First-principles data

At the PET-OMat-S (machine-learned potential) level, BeHgCuTe3 (space group Imm2) shows a lowest ω_opt(Γ) (< 0 if imaginary) of 35.88 1/cm.
According to DFT (r2SCAN), Nb3Ru5Ir4 (space group Pmmm, no. 47) has a density of states within about 0.4 eV of the Fermi energy of 0.798 states/eV per atom, a Hill-averaged shear modulus GH of 165.6 GPa, a VRH-averaged elastic modulus E of 421.9 GPa, a Poisson's ratio (Voigt–Reuss–Hill average) of 0.274, a polycrystalline longitudinal elastic wave velocity vl of 6.017 km s⁻¹ and a transverse elastic wave velocity in the polycrystal of 3.359 km s⁻¹.
At the hybrid DFT (HSE06) level, CsRbH2Cl4 (space group I422, no. 97) (external pressure of 1 GPa) shows a unit-cell edge length a of 7.164 angstrom, a lattice constant c of 8.523 angstrom, a calculated density of 2.750 g cm⁻³, a ⟨dNN⟩ of 2.023 angstrom, a shortest Cl–neighbor distance in the first coordination shell of 1.546 angstrom and a distance from chlorine to the furthest atom in its first coordination sphere of 1.546 angstrom.
According to optB88-vdW, tetragonal SrZrO3 has a volume of 14.2 Å^3/atom. In the lab, SrZrO3 (Pnma) shows a volume of 13.79 Å³/atom (diffraction).
At the r2SCAN+rVV10 level, Pt2Pd8MgInGe2 (space group I4/mmm, no. 139) (+3.6% isotropic strain within the (001) plane) shows a calculated band-gap energy of 0.00 eV.
According to PBEsol+DMFT, PtSn2Nb2S10 (space group P-3m1, no. 164) (external pressure of 4 GPa) has a calculated band-gap energy of 0.00 eV.
According to hybrid DFT (HSE06), Rb4TeSSe4 (space group Cm, no. 8) has a unit-cell edge length a of 11.13 angstrom, a unit-cell parameter b of 7.936 angstrom, a lattice constant c of 8.136 angstrom, a calculated density of 3.778 g cm⁻³, a ⟨dNN⟩ of 2.806 angstrom and a conventional unit-cell parameter β of 91.86 °.
According to DFT-LDA, TaTiSi (space group P4/nmm, no. 129) has an E_form of -0.54 eV/atom.
According to r2SCAN+D3(BJ), 3R-Nb2CS2 has a density of states within about 0.2 eV of the Fermi energy of 0.309 states/eV per atom.
At the DFT (r2SCAN) level, BaCu2O2 (space group I41/amd) (-3% biaxial strain in the (110) plane) (remark: doubtful: two programs disagree under PBEsol) shows a strain energy Es of 10.46 meV atom⁻¹.
At the DFT (PBEsol) level, TaAuGa2 (space group P4/mmm, no. 123) shows a θD from elastic constants of 253.8 K.
According to DFT (r2SCAN), Nb3CuFe2 (space group P4/mmm, no. 123) has a calculated density of 8.521 g cm⁻³, a ⟨dNN⟩ of 2.663 angstrom, a unit-cell edge length a of 3.122 angstrom, a lattice constant c of 9.075 angstrom and a mean Cu-site bond distance (CN = 8) of 2.692 angstrom.
At the SevenNet-l3i5 (machine-learned potential) level, Lu2O (space group P-3m1, no. 164) shows a K0 of 71 GPa.
According to DFT (r2SCAN), HgHfN2 (space group P3m1) has a volume of 14.0 Å^3/atom.
According to PET-OMat-S (machine-learned potential), Ti4PtAl5 (space group P4/mmm) has a Hill-averaged shear modulus GH of 63.99 GPa, a VRH-averaged elastic modulus E of 162.7 GPa, an elastic stiffness coefficient c11 of 191.2 GPa, an elastic stiffness coefficient c12 of 69.08 GPa, an elastic stiffness coefficient c13 of 98.12 GPa and an elastic stiffness coefficient c33 of 153.1 GPa.
At the PET-OMAD-S (machine-learned potential) level, SrIn2 (space group P6/mmm, no. 191) shows a K0 of 28 GPa.